Calculated properties

1. CdI2-type tin diselenide, freestanding sheet, 1 layer: r2SCAN+D3(BJ) energy of cleavage 0.3 J m⁻²
2. hexagonal ordered Mo₀.₅W₀.₅S₂ [P6̄m2, hexagonal]: PBE+D3(BJ) lattice parameter a 3.151 angstrom, c lattice constant 12.10 angstrom
3. zinc oxide, (101̄0) face, 8.4 Å film: PBEsol ionization potential (IP) 5.9 eV [measured: ionisation energy 8 eV ((10-10) face)]
4. tetragonal rubidium copper telluride (RbCuTe) [P4/nmm, tetragonal], (1 0 0) face, 4.7 Å film: PBE surface energy 0.1 J m⁻²
5. rhombohedral NaLiZrMoO₆ [R3, rhombohedral]: PBEsol electron band mass 1.49 m₀
6. monoclinic VW₄Ge₃Si₇ [Cm, monoclinic]: MS2 (remark: doubtful: the average over energy may be far from the value at the Fermi level itself, and can even change the other way) D(E) averaged from about 0.4 eV below to about 0.4 eV above EF 0.235 states/eV per atom
7. ordered W₀.₅Mo₀.₅Te₀.₅S₁.₅, freestanding sheet: rSCAN (remark: doubtful) ionization potential (IP) 5.9 eV
8. tetragonal cadmium tin sulfide (CdSnS₂) [P4/mmm, tetragonal]: PBEsol heat of formation -0.5 eV per atom
9. monoclinic ordered In₀.₆Al₀.₄P₀.₄As₀.₆ [Cm, monoclinic], (0 1 0) face, 6.2 Å film: r2SCAN ionization potential (IP) 5.5 eV
10. hexagonal MoSTe [P6₃mc, hexagonal], freestanding sheet, 2 layers: PET-OMat-S+D3(BJ) (machine-learned potential) energy of cleavage 0.7 J m⁻²
11. cubic ruthenium [Fm3̄m, cubic], neutral Nᵢ defect, 27-atom cell: PBEsol largest host-atom relaxation distance 0.102 angstrom
12. cubic ordered Cd₀.₅Zn₀.₅In₂O₄ [F4̄3m, cubic], neutral Oᵢ defect, 28-atom cell: PBE0@PBE calculated ε(lowest unoccupied) − ε(highest occupied) 2.726 eV